First-principles data

SnSSe, neutral Sn vacancy (next to 4 S and 2 Se) in a sheet, 27-atom cell by DFT-HSE06 → theoretical maximum gap around the Fermi energy 2.211 eV, theoretical E_gap (HOMO-LUMO) 2.211 eV
CoTi (space group Pm-3m), (110) surface, 4.2 Å film by RPBE (remark: doubtful) → density of electronic states g(E) within roughly 0.2 eV on either side of the Fermi level 0.923 states/eV per atom
Lu2Si3N4O3 (space group P-421m), (100) surface, 3.8 Å film by DFT-r2SCAN → CBM depth below vacuum 2.43 eV
IPZr, nanosheet by r2SCAN+rVV10 (remark: doubtful) → CBM depth below vacuum 4.82 eV
Mg3P2 (trimagnesium diphosphide) (space group Ia-3, #206), germanium-on-phosphorus substitution (site 1 of 2), 1 in 16 by DFT (LDA) → cell parameter a 11.92 Å, mean dopant-site bond length (CN = 6) 2.626 Å, relative change in volume per atom 0.884 %
TaMo3S8, sheet by MACE-MPA-0 (machine-learned potential) → formation energy from the elements -0.91 eV/atom
Ba2CaO12PbTi4 (space group I4/mmm, #139) by r2SCAN+rVV10 (remark: doubtful: it includes the strain energy of another functional's geometry) → formation energy from the elements -3.26 eV/atom
MoS4Ta (space group Pm, #6) by PBE+D3(BJ) → density of electronic states g(E) within roughly 0.2 eV on either side of the Fermi level 0.440 states/eV per atom
rocksalt lithium chloride (space group Fm-3m, #225), zinc-on-lithium substitution, 1 in 27 by DFT-PBE → theoretical maximum gap around the Fermi energy 3.609 eV, theoretical E_gap (HOMO-LUMO) 0.406 eV; vs observed: undoped LiCl (rock salt, Fm-3m): band gap = 9.4 eV (mostly low-temperature values)
zincite (zinc monoxide) by MACE-MPA-0 (machine-learned potential) → formation energy from the elements -1.57 eV/atom; vs observed: formation enthalpy = -83.7 kcal/mol, or -1.81 eV/atom (zincite, 298 K)
AlAs2Ga (space group C2, #5), (100) surface plane, 8.1 Å film by DFT-PBE → ionization energy 5.18 eV
RbNaH2O2 (space group Pm), Cs substituting for Rb, 1 in 6 by DFT-r2SCAN (remark: doubtful: it includes the strain energy of another functional's geometry) → ΔE_sub 0.12 eV
Ni2GaSb (space group Pmn21), (100) surface, 3.7 Å film by DFT-PBEsol → workfunction 4.51 eV
AlC2Cr4Ga (space group P-6m2, #187), phosphorus-on-carbon substitution, 25% P by DFT-PBE → density of electronic states g(E) within roughly 0.4 eV on either side of the Fermi level 0.856 states/eV per atom, near-E_F spin polarization -0.12 %, total magnetization of the cell 2.636 Bohr magnetons
rutile tin(IV) oxide (space group P42/mnm, #136) by DFT-PBEsol → cell parameter a 4.762 Å, c 3.206 Å, mass per unit volume 6.885 g/cm3, average distance from each atom to its closest neighbor 2.062 Å, shortest interatomic distance 2.062 Å; vs observed: a = 4.74, c = 3.188 Å (rutile), density = 6.95 g/cm³ (cassiterite, single crystal)
CdHgTe2 (space group P-4m2) by PBEsol+D3(BJ) → mean atomic volume 32.9 A^3/atom
Ge4Mo2Si6W3 (space group I4mm, #107) by PET-OMat-S (machine-learned potential) → compression modulus 182 GPa
AlInN2 (space group P3m1, #156), (11-20) surface plane, 10.0 Å film by DFT-PBE → CBM depth below vacuum 4.29 eV
monoclinic zirconium oxide, (010) surface plane, 7.8 Å film by rigid-ion Morse (force field) (remark: doubtful: the cell's symmetry or starting geometry may have kept it from a lower structure) → surface energy γ 3.82 J m-2; vs observed: ZrO2 (monoclinic, P21/c): mean surface energy = 1.9 J/m² (surface enthalpy, derived from experimental data)
Mo2AsP (space group Pmn21), (100) surface, 8.2 Å film by WC (remark: doubtful: it includes the strain energy of another functional's geometry) → surface energy γ 2.10 J m-2
gamma-aluminium hydride, (010) surface plane, 7.4 Å film by DFT (LDA) → theoretical smallest valence-to-conduction band gap at the same k-point 2.663 eV; vs observed: bulk AlH3 (R-3c): optical gap = 3.72 eV (powder, UV-vis diffuse reflectance absorption edge)
WC-type zirconium monotelluride, titanium-on-zirconium substitution, 5.56% Ti by DFT-PBE → density of electronic states g(E) within roughly 0.4 eV on either side of the Fermi level 0.306 states/eV per atom
AgAl6Hf4Zn (space group C2/m, #12) by DFT-PBEsol → formation energy from the elements -0.42 eV/atom
BiNa6Sb (space group P-6m2, #187), (11-20) surface plane, 10.7 Å film by DFT-PBEsol → surface energy γ 0.36 J m-2
Co3GeSi2Ti3 (space group P-6, #174) by DFT-PBE → mass per unit volume 6.269 g/cm3, average distance from each atom to its closest neighbor 2.421 Å, cell parameter a 6.093 Å, c 3.701 Å, average distance from Ge to its 9 nearest neighbors 2.543 Å, average distance from Si to its 9 nearest neighbors 2.466 Å
chalcopyrite CGSe, (110) surface plane, 5.9 Å film by DFT (LDA) → average distance from each atom to its closest neighbor 2.337 Å, distance between the top and bottom atomic planes of the slab 4.489 Å, shortest interatomic distance 2.305 Å
rocksalt hafnium(IV) carbide (space group Fm-3m, #225) by SCAN (remark: doubtful: it includes the strain energy of another functional's geometry) → formation energy from the elements -1.09 eV/atom; vs observed: formation enthalpy = -54.2 kcal/mol, or -1.18 eV/atom (298 K)
GeSiS4 (space group I-4), P substituting for S, 1 in 20 by PET-OMat-S (machine-learned potential) → ΔE_sub 1.79 eV
O8Ti3V (space group C2/m, #12) by AM05 → theoretical electronic band gap 0.00 eV
AlGaPSb (space group R3m, #160), neutral gallium vacancy defect, under -2.25% of biaxial strain in the (0001) plane (on the ordered crystal's own axes), 28-atom cell, from the pure elements by PET-MAD-S 1.6 (machine-learned potential) → E_form 2.73 eV
SnGe4STe4 (space group Cm), (010) surface, 8.4 Å film by WC → CBM depth below vacuum 4.01 eV
IrRu (space group R-3m, #166) by DFT (LDA) → density of electronic states g(E) within roughly 0.2 eV on either side of the Fermi level 0.884 states/eV per atom, mean Fermi speed 7.103 10⁵ m/s